Simulation summary

NbPt3 in Pm-3m, (001) biaxial strain, ε_∥ = +1%, ε_⊥ = 0
functional: HSE06
remark: without LO-TO splitting
highest zone-center phonon: 157 cm-1

HfPt2Au in P4/mmm
functional: MACE-MPA-0 (machine-learned potential)
remark: without LO-TO splitting
highest zone-center phonon: 157 cm-1

K2SrSnTe4 in I-42m, uniaxially strained by -1.5% along [100]
functional: PBEsol
remark: without LO-TO splitting
highest zone-center phonon: 175 cm-1

YCr2SiP in I4mm
functional: PBEsol
remark: not the ground state; without LO-TO splitting
highest zone-center phonon: 404 cm-1

In3GaAs3Sb in Pm, uniaxially strained by +0.75% along [001]
functional: PET-OMat-S (machine-learned potential)
remark: without LO-TO splitting
highest zone-center phonon: 209 cm-1

AuSbO4 in C2/c
functional: r2SCAN
remark: without LO-TO splitting
highest zone-center phonon: 711 cm-1

Ti2RuRh in Fm-3m
functional: r2SCAN
remark: without LO-TO splitting
highest zone-center phonon: 259 cm-1

Sr3InO in Pm-3m, same cell size and shape as Ba3InO
functional: HSE06
remark: without LO-TO splitting
highest zone-center phonon: 182 cm-1

HfNb3 in P4/mmm
functional: PBEsol
remark: without LO-TO splitting
highest zone-center phonon: 192 cm-1

Na3LiSr2O4 in Cm
functional: PBEsol
remark: without LO-TO splitting
highest zone-center phonon: 465 cm-1

Ti2CSb in P63/mmc
functional: PBEsol
remark: without LO-TO splitting
highest zone-center phonon: 611 cm-1

ScMoCr4 in F-43m
functional: r2SCAN
remark: without LO-TO splitting
highest zone-center phonon: 403 cm-1

VPt in P4/mmm
functional: HSE06
remark: without LO-TO splitting
highest zone-center phonon: 240 cm-1

CsCl-type PdAl
functional: r2SCAN
remark: without LO-TO splitting
highest zone-center phonon: 238 cm-1

Nb3C2 in R-3c
functional: PET-OMAD-S (machine-learned potential)
remark: without LO-TO splitting
highest zone-center phonon: 697 cm-1

TaP in I41md, uniaxially strained by -3.6% along [001]
functional: PET-MAD-S 1.6 (machine-learned potential)
remark: without LO-TO splitting
highest zone-center phonon: 404 cm-1
experimental value: unstrained TaP (I41md): highest zone-centre phonon = 411 cm⁻¹ (single crystal, Raman at room temperature)

Sc2PbTiO6 in R3, +3.6% biaxial strain in the (0001) plane, other dimensions held
functional: r2SCAN
remark: without LO-TO splitting
highest zone-center phonon: 620 cm-1

D022 TaPt3
functional: r2SCAN
remark: without LO-TO splitting
highest zone-center phonon: 169 cm-1

La6Cd3In in Pmm2
functional: PET-MAD-S 1.6 (machine-learned potential)
remark: without LO-TO splitting
highest zone-center phonon: 153 cm-1

Zn2TeSe in Cm, +0.8% biaxial strain in the (001) plane
functional: r2SCAN
remark: without LO-TO splitting
highest zone-center phonon: 233 cm-1

In2GaAlAs3P in Cm, (001) biaxial strain, ε_∥ = +2%, ε_⊥ = 0
functional: r2SCAN
remark: without LO-TO splitting
highest zone-center phonon: 336 cm-1

La4S2TeSeH4 in C2/m, ε_biax = +0.8% in the (001) plane
functional: r2SCAN
remark: without LO-TO splitting
highest zone-center phonon: 1060 cm-1

ZnV2Te4 in C2/m
functional: r2SCAN
remark: without LO-TO splitting
highest zone-center phonon: 245 cm-1

Ta2AlC MAX phase in P63/mmc
functional: PBEsol
remark: without LO-TO splitting
highest zone-center phonon: 682 cm-1